Calculated properties

Calculations on Al8GeO14 (Pmc21) with r²SCAN yield a V/N of 12 Å^3/atom.
With r²SCAN, we obtain for Ag7Cr8Hf8SnS32 (Fmm2) a V/N of 21 Å^3/atom.
Calculations on GeV3O9 (P4/ncc) with r²SCAN+U yield a V/N of 14 Å^3/atom.
Calculations on Rb2SiAs2 (Ibam) with r²SCAN+rVV10 yield a V/N of 32 Å^3/atom.
With r²SCAN, we obtain for Ag2HgGeSeS3 (Pc) a V/N of 24 Å^3/atom.
With r²SCAN, we obtain for Pt8Si2P (C2/m) a V/N of 15 Å^3/atom.
With r²SCAN+rVV10, we obtain for Ag32RhSn7Se32 (Cm) a V/N of 24 Å^3/atom.
With r²SCAN+rVV10, we obtain for Sr2F5 (R-3m) a V/N of 15 Å^3/atom.
Calculations on L-SbOF with r²SCAN+rVV10 yield a V/N of 16 Å^3/atom. In the lab, SbOF (Pnma) shows a volume of 16.62 Å³/atom (diffraction).
Calculations on Ag16Ga7Al8AsS32 (I-4) with r²SCANh yield a V/N of 22 Å^3/atom.
With r²SCAN, we obtain for Nb53Cu (Pm-3m) (nonmagnetic calculation) a V/N of 18 Å^3/atom.
Calculations on La4Ir2NCl (R-3m) (no spin) with r²SCAN+D4 yield a V/N of 25 Å^3/atom.